DFT results

[PBEsol] Ni2Zr3HfGe2Si2 [Cm], (010)-plane biaxial strain: -4.5%: volume = 15.2 Å³/atom
[PBEsol] AgCuNi12Zn2 [Cmmm], (001) biaxial strain, ε∥ = -2.25%, ε⊥ = 0: net moment = 0.29 μB/atom
[PBEsol] HfVSi [P4/nmm]: elastic constant C33 = 355.3 GPa, elastic constant C44 = 115.1 GPa, Poisson's ratio (Hill average) = 0.335
[r²SCAN+SOC] Al5Co4Mo [P4/mmm], (001)-plane biaxial strain: -2.4%: theoretical band gap = 0.00 eV
[PBEsol] TiHf3Ca4O11 [Pm] (remark: without LO-TO splitting): top optical phonon = 804 cm-1
[PBEsol] Sn3TiS6Se2 [C2], (100)-plane biaxial strain: -0.8%: energy relative to the unstrained cell = 0.617 meV/atom, mean in-plane stress, positive in tension = -0.471 GPa
[PBEsol+D3] orthorhombic AgCNS [Pnnm], +3% biaxial strain in the (001) plane: theoretical band gap = 2.40 eV; vs observed: AgCNS (C2/c): band gap 3.4 eV (powder, nanostructure, diffuse reflectance)
[PBEsol] Sn3GeO8 [Immm]: volume = 11.5 Å³/atom
[HSE06] Nb6NiBi2 [P-62m]: energy of formation = 0.04 eV/atom
[PET-OMat-S (machine-learned potential)] Au5Mn [Amm2]: volume = 17.5 Å³/atom
[r²SCAN] Ca2Ru3O8 [C2/m]: density of states within about 0.4 eV of the Fermi level = 0.341 states/eV per atom, spin polarisation near the Fermi level = -59.78 %, largest spin moment on one atom = 1.282 μB
[EAM (force field)] Pd3CoTa8 [P4/mmm] (remark: doubtful: it relaxed to a cell whose proportions differ from the given one's by over 8%): lowest optical phonon at the zone centre (negative if imaginary) = 21.59 cm⁻¹
[HSE06] Zn3Cd4MgS8 [P3m1], under uniaxial strain of +1.6% in the [0001] direction, other dimensions fixed: theoretical band gap = 2.30 eV
[HSE06+D3] IAtCl2 [P-1]: longest distance from I to its first shell of neighbours = 2.545 Å
[DD-RSH-CAM] ZnBa2F6 [I4/mmm], (110)-plane biaxial strain: -2%: theoretical band gap = 10.85 eV
[PET-MAD-S 1.6 (machine-learned potential)] InPd2RuMg3Ge2 [Amm2]: bulk modulus = 94 GPa
[rev-vdW-DF2] SnVW2Te8 [P3m1]: net moment = 0.06 μB/atom
[r²SCAN] In8As3Sb5 [C222], -0.8% uniaxial strain parallel to [100]: lattice constant a = 3.190 Å, lattice constant b = 8.015 Å, lattice constant c = 32.17 Å, density = 7.075 g/cm³, mean distance to the nearest neighbour = 2.925 Å, shortest distance from As to its first shell of neighbours = 2.811 Å
[r²SCAN] GaMnCo2 [P4/mmm], initial space group P4/mmm, form 2: volume = 11.5 Å³/atom
[r²SCAN] Ir6ZrHfB [F-43m], (001)-plane biaxial strain: +1.5%: volume = 14.8 Å³/atom
[PBEsol] ScMnPd2 [P4/mmm]: density = 8.438 g/cm³, mean distance to the nearest neighbour = 2.752 Å, lattice constant a = 4.086 Å, lattice constant c = 3.686 Å, mean distance from the Pd site to its 12 nearest neighbours = 2.797 Å
[PBEsol] NaScW2O8 [P-3m1]: energy of formation = -2.48 eV/atom
[PET-OMat-S (machine-learned potential)] CuNpPO [P4/nmm], +2.4% uniaxial strain parallel to [001]: energy relative to the unstrained cell = 3.141 meV/atom, uniaxial stress, positive in tension = 3.022 GPa
[MEAM (force field)] L12 FePt3 [Pm-3m], -1.6% biaxial strain in the (001) plane (remark: not the ground state): energy relative to the unstrained cell = 5.840 meV/atom, mean in-plane stress, positive in tension = -4.315 GPa